DFT results

formula & symmetry & case & method & remark & result & experimental value \\
\hline
NbV3 & Fm-3m & - & DFT-PBE & - & density of states within about 0.4 eV of the Fermi level 1.548 states/eV per atom & - \\
CsO & Immm & - & DFT-PBEsol & - & volume 25.4 Å³/atom & volume = 26.11 Å³/atom (diffraction) \\
trigonal LaMg$_{2}$Ge$_{2}$ & P-3m1, trigonal & - & DFT (r2SCAN) & - & lowest optical phonon at the zone centre (negative if imaginary) 107.5 cm⁻¹ & - \\
tetragonal platinum(II) sulfide & - & -4.5% (001) biaxial strain, out-of-plane dimension fixed & GFN1-xTB (tight binding) & doubtful: it relaxed to a cell whose proportions differ from the given one's by over 8% & energy relative to the unstrained cell 62.66 meV/atom; mean in-plane stress, positive in tension -13.24 GPa & - \\
trigonal HfNbCN & P3m1, trigonal & - & DFT-PBEsol & without LO-TO splitting & highest zone-center phonon 723 cm-1 & - \\
211 MAX phase Ti$_{2}$AlC & - & - & PET-MAD-S 1.6 (machine-learned potential) & - & volume 13.9 Å³/atom & - \\
rock-salt AgBr & Fm-3m & - & DFT-PBEsol & without LO-TO splitting & highest zone-center phonon 87 cm-1 & highest zone-centre phonon = 79 cm⁻¹ (290 K, far-infrared reflection) \\
hexagonal diamond Si & P63/mmc & +2% biaxial strain in the (0001) plane & PW91 & - & theoretical band gap 0.50 eV & unstrained Si (4-layer polytype, P63/mmc): band gap = 1.2 eV (optical transmission) \\
L11 PtCu & R-3m, rhombohedral & +3% (0001) biaxial strain, out-of-plane dimension fixed & DFT-PBEsol & - & resistivity at 300 K 4.2 μΩ cm & - \\
trigonal Ga$_{2}$AlN$_{3}$ & P3m1, trigonal & - & HSE06@PBE & - & theoretical band gap 3.63 eV & Ga2AlN3 (alloy, P63mc): band gap = 4.09 eV (film, photoluminescence peak) \\
tetragonal ordered Ta$_{0.25}$Nb$_{0.75}$ & P4/mmm, tetragonal & - & PET-OMat-S (machine-learned potential) & - & volume 18.3 Å³/atom & - \\
trigonal HfMoC & P3m1, trigonal & - & DFT (r2SCAN) & - & volume 14.1 Å³/atom & - \\
tetragonal ordered YSe$_{0.5}$S$_{0.5}$ & P4/mmm, tetragonal & - & DFT (LDA) & - & density of states within about 0.4 eV of the Fermi level 0.428 states/eV per atom; energy of mixing from YS and YSe in the Fm-3m structure 25.05 meV/atom & - \\
orthorhombic RuOs$_{3}$Al$_{8}$ & Immm, orthorhombic & - & DFT-PBEsol & - & shear modulus (Hill average) 145.1 GPa; Young's modulus (Hill average) 349.4 GPa; highest zone-centre vibration of the computed cell 462.8 cm⁻¹; energy of mixing from OsAl2 and RuAl2 in the I4/mmm structure -0.485 meV/atom; Poisson's ratio (Hill average) 0.204; longitudinal speed of sound in a polycrystal 6.610 km/s & - \\
zinc-blende ZnSe & F-43m & -2% biaxial strain in the (001) plane & LDA (VWN) & - & theoretical smallest direct gap 1.117 eV & unstrained ZnSe (F-43m): band gap = 2.8 eV (0 K) \\
cubic calcium fluoride & Fm-3m, cubic & [001] axis strained uniaxially by +0.5% & HSE06@PBE & - & theoretical band gap 9.46 eV & unstrained CaF2 (Fm-3m): band gap = 11.8 eV \\